Computed values

MACE-MPA-0 (machine-learned potential) predicts that Zn2SSe (Cm) has a volume of 22.0 Å³ per atom.
Experiment gives ScN (Fm-3m) a volume of 11.39 Å³/atom (diffraction). r2SCAN+rVV10 predicts that rock-salt ScN (Fm-3m) has a volume of 11.4 Å³ per atom.
PBE gives FeCoB2 (Amm2, orthorhombic) a volume of 7.9 Å³ per atom.
r²SCAN gives Mg3Cd5Zn2S6Se4 (P1, triclinic) a volume of 24.5 Å³ per atom.
PBE+U predicts that TiSiO4 (Pmn21) has a volume of 9.5 Å³ per atom.
RPBE predicts that LaYSc2O6 (R3) has a volume of 15.1 Å³ per atom.
PBE predicts that FePt2Ag (C2/m) has a volume of 15.4 Å³ per atom.
Measurements on ScAlO3 (Pnma) find a volume of 9.30 Å³/atom (293 K, diffraction). rigid-ion Morse (force field) predicts that ScAlO3 (scandium aluminate) (R3c, rhombohedral) has a volume of 10.0 Å³ per atom.